NaTaO3 (Pnma): theory against experiment

Band gap: calculated: PBEsol 2.14 eV; HSE06@PBE 4.09 eV; GLLB-SC 4.65 eV; HSE06 3.83 eV; r2SCAN 2.71 eV | experiment: 4.1 eV (orthorhombic, direct); 4.0 eV (perovskite, approximate); 3.91 eV; 3.96 eV (perovskite)
Density: calculated: r2SCAN 6.53 g/cm³ | experiment: 7.119 g/cm³ (perovskite type, X-ray cell volume); 7.127 g/cm³ (single crystal)
Formation energy: calculated: r2SCAN -2.703 eV/atom | experiment: -1378 kJ/mol, or -2.856 eV/atom (formation enthalpy, orthorhombic perovskite, powder, 298 K, oxide melt solution calorimetry with thermochemical cycle)